Calculated properties

In experiments on In0.5Ga0.5P (alloy, F-43m), the band gap is 1.9 eV (295 K). HSE06+D3 gives chalcopyrite In0.5Ga0.5P (I-42d) a computed band gap of 2.22 eV. HSE06 hybrid DFT predicts that MgB12 (Fm-3m) has a computed least direct gap of 1.91 eV.